DFT results

At the PET-OMat-S (machine-learned potential) level, tetragonal InIr3La2Si4 (P-4m2) (external pressure of 1.5 GPa) shows an atomic volume of 18.6 Å^3/atom.

According to DFT (r2SCAN), Sr3V2O8 (R-3m) (+0.75% uniaxial strain along [1-100]) has a lattice parameter a of 5.647 Å, a length of lattice vector c of 20.13 Å, a volumetric mass density of 4.437 g cm⁻³, a mean distance to the closest neighbouring atom of 1.888 Å, a minimum first-shell coordination distance d_min of O of 1.697 Å and a maximum first-shell bond length around oxygen of 1.720 Å. In the lab, unstrained Sr3V2O8 (R-3m) shows a = 5.619, c = 20.105 Å (powder, 295 K, combined X-ray and neutron Rietveld refinement).

According to DFT (r2SCAN), orthorhombic ordered In0.6Al0.4P0.6Sb0.4 (Imm2) (uniaxial strain ∥ [100]: +1%, transverse dimensions constant) has a mean distance to the closest neighbouring atom of 2.559 Å, a minimum first-shell coordination distance d_min of Al of 2.440 Å and a maximum first-shell bond length around aluminum of 2.650 Å.

According to hybrid DFT (HSE06), CaFeTeO6 (P312) (spins up-up-down) (remark: doubtful) has a relative energy ΔE (FM start = 0) of -0.310 meV per Fe atom.

At the DFT (r2SCAN) level, Cd8S5SeTe2 (P2/m) shows a volumetric mass density of 6.381 g cm⁻³, a mean distance to the closest neighbouring atom of 2.778 Å, a lattice parameter a of 6.939 Å, a b-axis lattice constant of 3.992 Å, a length of lattice vector c of 13.30 Å and a β (conventional cell) of 100.1 degrees.

According to hybrid DFT (HSE06), cubic AlRhRuTi (F-43m) has a calculated band gap Eg of 0.55 eV.

According to WC, LuMgSn2 (P4/nmm) has an atomic volume of 23.7 Å^3/atom.

At the TM level, hexagonal BaCaHN (P63mc) (uniaxial strain ∥ [0001]: +2.4%, transverse dimensions constant) shows a ΔE vs. the undeformed cell of 2.392 meV per atom and a σ_uniaxial (tensile > 0) of 1.728 GPa.

At the SevenNet-0 (machine-learned potential) level, orthorhombic BaCu4Se3 (Cmcm) (ε_biax = +3% in the (100) plane) shows an atomic volume of 21.1 Å^3/atom.

According to rVV10, monoclinic Ga2Se4Te (C2/m) has a me* of 0.18 mₑ.

According to DFT (PBEsol), tetragonal Co3Nb2RuSi4 (P-4m2) (external pressure of 15 GPa) has a calculated band gap Eg of 0.00 eV.

According to DFT (PBEsol), orthorhombic CoPtRhTa (Pmmm) (-1% [001] uniaxial strain) has an orbital magnetic moment of the most magnetic element of 0.000 μ_B, a ΔE vs. the undeformed cell of 1.314 meV per atom and a σ_uniaxial (tensile > 0) of -2.976 GPa.

According to hybrid DFT (HSE06), tetragonal SrTiO3 (I4/mcm) has a lattice parameter a of 5.510 Å, a length of lattice vector c of 7.800 Å, a volumetric mass density of 5.147 g cm⁻³, a mean distance to the closest neighbouring atom of 2.100 Å, a minimum first-shell coordination distance d_min of O of 1.950 Å and a maximum first-shell bond length around oxygen of 1.950 Å. Experiment gives it a = 5.507, c = 7.796 Å (50 K). Experiment gives SrTiO3 (Pm-3m) a density of 5.1 g/cm³ (synthetic, specific gravity).

According to DFT (LDA), monoclinic ordered In0.25Ga0.5Al0.25Sb (C2) has an atomic volume of 29.1 Å^3/atom.

According to DFT (LDA), monoclinic ordered GeSe0.5Te0.5 (Cm) (ε_biax = -1.5% in the (001) plane) has a ΔE vs. the undeformed cell of 3.045 meV per atom and a direction-averaged in-plane stress σip (positive for tension) of -1.327 GPa.

At the hybrid DFT (HSE06) level, Cu4Fe3Ni (P-4m2) shows an atomic volume of 12.3 Å^3/atom.

At the r2SCAN+rVV10 level, PtS2 (P63mc) (on the lattice of PbS2) shows a calculated direct gap Eg,dir of 1.028 eV.

According to BLYP, orthorhombic C4HfTi2 (Immm) (remark: doubtful: it includes the strain energy of another functional's geometry) has a formation energy from the elements of -0.06 eV per atom.

At the r2SCAN+D3(BJ) level, monoclinic C5H5BO4 (P21/c) (ε_biax = -1.2% in the (001) plane) shows a maximum first-shell bond length around boron of 1.363 Å.

According to DFT (r2SCAN), rhombohedral AlBIr3 (R-3m) (lattice fixed to that of Ir3InB) has a DOS near EF (about ±0.2 eV) of 0.574 states/eV per atom.

According to DFT (r2SCAN), trigonal AlCo3Mn2 (P-3m1) has a DOS near EF (about ±0.4 eV) of 0.639 states/eV per atom, a near-EF spin polarization of 54.52 % and a maximum local spin moment of 2.858 μ_B.

At the r2SCAN+rVV10 level, trigonal HfS6SnV (P312) (remark: doubtful: it includes the strain energy of another functional's geometry) shows a formation energy from the elements of -1.10 eV per atom.

At the hybrid DFT (HSE06) level, tetragonal O8PSc2V (I-4m2) (external pressure of 6 GPa) shows a lattice parameter a of 6.616 Å, a length of lattice vector c of 5.901 Å, a volumetric mass density of 3.854 g cm⁻³, a mean distance to the closest neighbouring atom of 1.691 Å, a minimum first-shell coordination distance d_min of V of 1.679 Å and a maximum first-shell bond length around vanadium of 1.679 Å.

According to PBEsol+D3, KSbI4 (C2/m) has a hole eff. mass (directional harmonic avg.) of 0.446 mₑ, a Hill shear modulus of 8.34 GPa, a modulus of elasticity (Hill average) of 21.91 GPa and a ν (Hill average) of 0.314.

According to DFT (PBEsol), cubic Au7Zr (Fm-3m) has an atomic volume of 17.6 Å^3/atom.

According to r2SCAN+D3(BJ), monoclinic Se6Ti2Zr (C2/m) (ε_biax = -2% in the (001) plane) has a maximum first-shell bond length around selenium of 2.676 Å and a relative change in the (001) interplanar spacing of 2.537 %.

According to MACE-MPA-0 (machine-learned potential), monoclinic ordered Sc2Si0.5Ge0.5S (P2/m) has a bulk modulus B of 72 GPa.

At the AM05 level, tetragonal AlNb2Ti (P42/mmc) (lattice fixed to that of TiNb2Sn) shows a DOS near EF (about ±0.2 eV) of 1.535 states/eV per atom.

According to DFT (r2SCAN), CsNaMg2P2 (P4mm) has a formation energy from the elements of -0.74 eV per atom.

According to r2SCAN+rVV10, tetragonal Au4InSbSn2 (I4/mmm) has a formation energy from the elements of -0.10 eV per atom.

At the DFT (r2SCAN) level, cubic GaMnMo4Se8 (F-43m) (biaxially strained by -3% in the (111) plane, cell otherwise fixed) shows a DOS near EF (about ±0.4 eV) of 0.352 states/eV per atom, a near-EF spin polarization of -93.21 % and a maximum local spin moment of 2.774 μ_B.

At the PET-MAD-S 1.6 (machine-learned potential) level, cubic Cs3H6Rh (Fm-3m) (remark: without LO-TO splitting) shows a highest-frequency Γ mode without LO–TO splitting of 1871 cm-1.